Calculated properties

At the r2SCAN level, Sc6RuIr4 [Immm] shows an electronic density of states near the Fermi level (within about 0.4 eV) of 0.432 states/eV per atom, a G_VRH of 62.79 GPa, a polycrystalline Young's modulus (Hill) of 164.5 GPa, an excess enthalpy over a mechanical mixture of Immm Sc6Ir5 and Immm Sc6Ru5 of -9.864 meV per atom, a ν_H of 0.310 and a longitudinal wave velocity of the polycrystalline aggregate of 4.855 km s⁻¹.

According to r2SCAN, Mn3Ge [Pm-3n] (remark: doubtful) has a formation energy of -0.04 eV/atom.

At the rMS-RPBEl level, Ca2RuIrO6 [C2/m] (remark: doubtful: it includes the strain energy of another functional's geometry) shows an excess enthalpy over a mechanical mixture of Cmcm CaIrO3 and Cmcm CaRuO3 of -9.323 meV per atom.

According to optB88-vdW, a neutral Bi-on-Cu antisite in BaCuBi [P-6m2] (24-atom cell) has an electronic density of states near the Fermi level (within about 0.4 eV) of 0.229 states/eV per atom.

According to HSE06, Al3In3PAs5 [P1] has a calculated energy gap of 1.74 eV.

At the r2SCAN+SOC level, Rh3GeBi2 [Cmc21] shows an electronic density of states near the Fermi level (within about 0.4 eV) of 0.504 states/eV per atom.

At the SCAN+rVV10 level, Hf2Zr5TaON7 [P1] (far pair) shows an electronic density of states near the Fermi level (within about 0.4 eV) of 0.302 states/eV per atom.

According to r2SCAN, a neutral vacant copper site (Va_Cu) in CuMnSnSe4 [Imma] (28-atom cell) has an electronic density of states near the Fermi level (within about 0.4 eV) of 0.288 states/eV per atom, a spin polarization near the Fermi level of 38.26 %, a net spin magnetic moment per cell of 13.67 μB and a maximum site-projected spin moment of 3.697 μB.

At the HSE06 level, the (100) surface of ThCl4 [I41/a] (12.9 Å film) shows an ionization potential (IP) of 9.17 eV.

According to HSE06, a (010) film of Zr2PtGe (about 8 Å thick (on the ordered crystal's own axes)) has an electronic density of states near the Fermi level (within about 0.2 eV) of 0.502 states/eV per atom.

At the rev-vdW-DF2 level, hafnium-site niobium (Nb_Hf) in HfTiNiSi2 [I-4m2] (1 in 5) (remark: doubtful: it includes the strain energy of another functional's geometry) shows a ΔE_sub of 0.78 eV.

At the optB86b-vdW level, a neutral magnesium antisite on the selenium site (Mg_Se) (next to 1 Mg and 3 Zn) in Mg3Zn3S4Se2 [Cm] (36-atom cell, from the pure elements) (remark: doubtful: it includes the strain energy of another functional's geometry) shows a formation energy E_f of 4.00 eV.

According to LDA, Hf2Ti2P5 [C2/m] has a 589 nm reflectivity of 48.12 %, a real refractive index (589 nm) of 3.308, an imaginary refractive index (589 nm) of 2.636, a real refractive index (193 nm) of 1.524 and an imaginary refractive index (193 nm) of 2.193.

At the r2SCAN level, lithium-site nickel (Ni_Li) (3-fold site) in anticotunnite Li2O (1 in 32) shows a ΔE_sub of 3.60 eV.

According to HSE06, molybdenum-site vanadium in TiMoSi [Pnma] (1 in 8) has an electronic density of states near the Fermi level (within about 0.4 eV) of 0.331 states/eV per atom.

According to LDA, ordered In0.8Ga0.2N [I4/m] has a calculated energy gap of 0.16 eV. Experimentally, In0.8Ga0.2N (alloy, P63mc) has a band gap of 0.98 eV (film, 10 K, photoluminescence).

At the TM level, the BaGaSbF (100) surface [P4/nmm] (4.8 Å film) (remark: doubtful) shows an electronic density of states near the Fermi level (within about 0.2 eV) of 0.630 states/eV per atom.

According to HSE06, the (001) surface of YWN3 [C2/c] (5.8 Å film) has a calculated energy gap of 2.75 eV.

According to r2SCAN, Fe4Rh5Zn [P4/mmm] has a volume per atom of 13.4 A^3/atom.

At the r2SCAN level, Cs2MgBrCl3 [Immm] shows an average electron effective mass of 0.40 m0.

At the r2SCAN level, Ga6As5N [P31m] shows a D_calc of 5.470 g/cc, a mean NN distance of 2.244 angstrom, a unit cell dimension a of 6.680 angstrom, a lattice parameter c of 6.339 angstrom, a mean separation ⟨d⟩ between nitrogen and its 4 closest neighbors of 2.013 angstrom and a mean separation ⟨d⟩ between arsenic and its 4 closest neighbors of 2.451 angstrom.

According to SevenNet-l3i5 (machine-learned potential), iron-site scandium (Sc_Fe) (next to 8 Fe) in D03 Fe3Ga (1 in 24) has a ΔE_sub of 0.35 eV.

According to PBEsol, a neutral vacant molybdenum site (Va_Mo) in ZrTiMoPd [F-43m] (32-atom cell, from the pure elements) has a formation energy E_f of 1.02 eV.

At the r2SCAN level, arsenic-site gallium (Ga_As) (site 2 of 3) in La2RuNi3As4 [C222] (1 in 12) shows an electronic density of states near the Fermi level (within about 0.4 eV) of 0.559 states/eV per atom.

At the HSE06 level, the (010) surface of HfTiMo2N4 [C2/m] (5.8 Å film) shows a calculated energy gap of 0.00 eV.

According to r2SCAN, Zr5FePt2 [Pbam] has a calculated energy gap of 0.00 eV.

According to HSE06, the orthorhombic SrNbO3 (001) surface (11.3 Å film) has an electronic density of states near the Fermi level (within about 0.2 eV) of 0.319 states/eV per atom.

At the r2SCAN+rVV10 level, a neutral oxygen interstitial (O_i) in CsMg4Bi3 [P4/mmm] (32-atom cell) shows a calculated largest energy gap near the Fermi level of 0.418 eV and a calculated energy gap between occupied and unoccupied states of 0.418 eV.

According to SevenNet-0 (machine-learned potential), the LaTeSe2O (100) surface [P4/nmm] (4.1 Å film) has an E_surf of 0.16 J/m^2.

According to PET-OMAD-S (machine-learned potential), Ag3Au5Sn [Imm2] has a G_VRH of 21.48 GPa, a polycrystalline Young's modulus (Hill) of 60.95 GPa, an ω_max(Γ) of the simulation cell of 142.4 cm⁻¹, an excess enthalpy over a mechanical mixture of I4/mmm Ag8Sn and I4/mmm Au8Sn of -33.24 meV per atom, a ν_H of 0.419 and a longitudinal wave velocity of the polycrystalline aggregate of 3.190 km s⁻¹.

According to PBEsol, Ba3SrAu2O [Immm] has an electronic density of states near the Fermi level (within about 0.4 eV) of 0.720 states/eV per atom.

At the WC level, the Mn2Fe2Co (010) surface [Fmmm] (3.9 Å film) shows a magnetization M of 1.19 Bohr magnetons per atom.